DFT results

At the DFT (PBEsol) level, MnPd6Ti [#123] shows an average DOS within approximately ±0.2 eV of the Fermi level of 0.761 states/eV per atom, a spin polarization ratio near the Fermi energy of 17.97 % and a maximum atom-resolved spin moment of 3.837 Bohr magnetons.
At the HSE06 hybrid DFT level, Ag3InSb2 [#63] shows an average DOS within approximately ±0.4 eV of the Fermi level of 0.328 states/eV per atom.
At the PBE0 level, terbium oxysulfide (Tb2O2S) [#139] shows a maximum atom-resolved spin moment of 5.889 Bohr magnetons. As measured, Tb2O2S (P-3m1) has an ordered moment of 8.36 μB (for Tb, 1.5 K).
According to PBEsol+SOC, CrN5Nb3Zr [#44] has a total magnetic moment per atom of 0.2 μB/atom.
According to rVV10, C4H16Cl4FeN2 [#14] (at 1 GPa) has a total magnetic moment per atom of 0.1 μB/atom.
At the SevenNet-l3i5 (machine-learned potential) level, Sr3PbH2 [Cmcm] (remark: doubtful: it relaxed to a cell whose proportions differ from the given one's by over 8%) shows a compression modulus of 33 GPa.
At the GFN1-xTB (tight binding) level, W3S5Se [P3m1] (remark: doubtful: it relaxed to a cell whose proportions differ from the given one's by over 8%) shows a compression modulus of 61 GPa.
At the r2SCAN meta-GGA level, carbon dioxide (CO2) [#136] shows a computed minimum vertical band gap of 7.595 eV.
At the r2SCAN meta-GGA level, bismuth sulfide (Bi2S3) [#56] shows a lattice constant a of 5.620 angstrom, a b of 15.75 angstrom, a cell parameter along the c axis of 6.614 angstrom, a density ρ of 5.832 g/cm³, a mean nearest-neighbor separation of 2.595 angstrom and a shortest Bi–X distance (X in the first shell) of 2.581 angstrom. Experiment gives Bi2S3 (bismuthinite, Pnma) a density of 6.78 g/cm³.
According to DFT (PBEsol), CrNi6Sn [#123] (+1% uniaxial strain along [001]) has a lattice constant a of 3.578 angstrom, a cell parameter along the c axis of 7.226 angstrom, a density ρ of 9.388 g/cm³, a mean nearest-neighbor separation of 2.473 angstrom, a shortest Ni–X distance (X in the first shell) of 2.454 angstrom and a d_max from Ni to its first coordination shell of 2.634 angstrom.
According to r2SCANh, Cs2F2I4Pb [#139] has a computed minimum vertical band gap of 1.263 eV.
According to r2SCAN meta-GGA, CaIn4Pd2Si2Sr [#5] has a volume of 22 Å3/atom.
At the HSE06 hybrid DFT level, Ag4Zn5Al [P4/mmm] (remark: doubtful: it includes the strain energy of another functional's geometry) shows a formation enthalpy of 0.0 eV atom⁻¹.
According to DFT (PBEsol), BCd3N3 [#123] has an average DOS within approximately ±0.2 eV of the Fermi level of 0.082 states/eV per atom, an arithmetic mean of the Voigt and Reuss shear moduli of 31.25 GPa, an E_VRH of 86.15 GPa, an elastic stiffness coefficient c11 of 204.4 GPa, an elastic stiffness coefficient c12 of 95.38 GPa and an elastic stiffness coefficient c13 of 73.48 GPa.
At the MACE-MPA-0 (machine-learned potential) level, KSe2V [#194] (on the lattice of KNbSe2) shows an elastic stiffness coefficient c44 of 23.11 GPa, a Poisson's ratio (Voigt–Reuss–Hill average) of 0.257, a longitudinal sound speed in the polycrystalline material of 4.216 km s⁻¹, an isotropic aggregate V_S of 2.413 km s⁻¹ and a θ_D^el of 280.5 K.
At the DFT (PBEsol) level, AuKS2 [#63] (on the lattice of RbAuS2) shows a computed energy band gap of 0.9 eV.
According to MVS, VRe [P21/m] (+4.5% shear strain between [010] and [100]) has a computed energy band gap of 0.0 eV.
At the r2SCAN+D3(BJ) level, Bi2GaS6Sb [#160] (at 3 GPa) shows a m_e* of 0.26 m0.
According to r2SCAN meta-GGA, MoNbW5 [#42] (+2% biaxial strain in the (010) plane) has a volume of 16 Å3/atom.
According to r2SCAN-L, cobalt(II) fluoride (CoF2) [#205] (spins parallel) has a total magnetic moment per atom of 1.0 μB/atom.
According to r2SCAN meta-GGA, FeCoNi6B4 [Amm2] (at 12 GPa) has an average DOS within approximately ±0.4 eV of the Fermi level of 0.634 states/eV per atom, a spin polarization ratio near the Fermi energy of -30.15 % and a maximum atom-resolved spin moment of 2.557 Bohr magnetons.
At the PET-MAD-S 1.6 (machine-learned potential) level, CoHf2Zr [#36] (-2.4% uniaxial strain along [100]) shows an energy relative to the unstrained structure of 4.871 meV per atom and a uniaxial stress σ (positive in tension) of -3.398 GPa.
At the r2SCAN meta-GGA level, CoF5Lu [#15] shows a formation enthalpy of -3.4 eV atom⁻¹.
At the DFT (PBEsol) level, potassium oxide (K2O) [#136] shows a volume of 25 Å3/atom. In experiments on K2O (Fm-3m), the volume is 22.22 Å³/atom (diffraction).
According to evGW0@r2SCAN, Zn4Te2SSe [Cm] has a computed energy band gap of 2.2 eV.
According to r2SCAN meta-GGA, Br6MgV [#148] has a total magnetic moment per atom of 0.1 μB/atom.
According to PET-OMat-S (machine-learned potential), MgN4Zr3 [#221] has an arithmetic mean of the Voigt and Reuss shear moduli of 158.6 GPa, an E_VRH of 384.7 GPa, an elastic stiffness coefficient c11 of 461.7 GPa, an elastic stiffness coefficient c12 of 104.5 GPa, an elastic stiffness coefficient c44 of 146.4 GPa and a Poisson's ratio (Voigt–Reuss–Hill average) of 0.213.
At the HSE06@PBE level, Al5As2P3 [#5] (on the lattice of Ga5P3As2) shows a computed energy band gap of 2.2 eV.
According to HSE06 hybrid DFT, AgInMnTe3 [#8] (spins 120° spiral) has a total magnetic moment per atom of 0.0 μB/atom.
According to MACE-MPA-0 (machine-learned potential), CrTi2Zn [#123] has an elastic stiffness coefficient c44 of 35.80 GPa, a Poisson's ratio (Voigt–Reuss–Hill average) of 0.351, a longitudinal sound speed in the polycrystalline material of 5.199 km s⁻¹, an isotropic aggregate V_S of 2.493 km s⁻¹ and a θ_D^el of 340.6 K.
At the rev-vdW-DF2 level, BaSrZrTaO6 [P4/nmm] (+2.25% shear strain between [001] and [110]) shows an average DOS within approximately ±0.4 eV of the Fermi level of 0.196 states/eV per atom.
At the DFT (PBEsol) level, neodymium cuprate (Nd2CuO4) [#139] (at 4.5 GPa) shows an average DOS within approximately ±0.2 eV of the Fermi level of 1.660 states/eV per atom, a spin polarization ratio near the Fermi energy of 95.50 % and a maximum atom-resolved spin moment of 2.703 Bohr magnetons. Measurements on Nd2CuO4 (I4/mmm) find an ordered moment of 1.3 μB (for Nd, roughly, at 0.4 K, by neutron scattering, on a single crystal).